Benchmark for alabandite (MnS)

C12: calculated: r²SCAN 48.15 GPa; GGA-PBEsol 19.39 GPa; PET-OMat-S (machine-learned potential) 18.53 GPa | experiment: 74 GPa (NaCl structure)
C44: calculated: r²SCAN 46.4 GPa; GGA-PBEsol 35.08 GPa; PET-OMat-S (machine-learned potential) 44.45 GPa | experiment: 52 GPa (NaCl structure)
Highest zone-center phonon (calculated without LO-TO splitting): calculated: r2SCAN+rVV10 186 cm⁻¹; r²SCAN 177 cm⁻¹ | experiment: 185 cm⁻¹ (rock salt, infrared reflectance)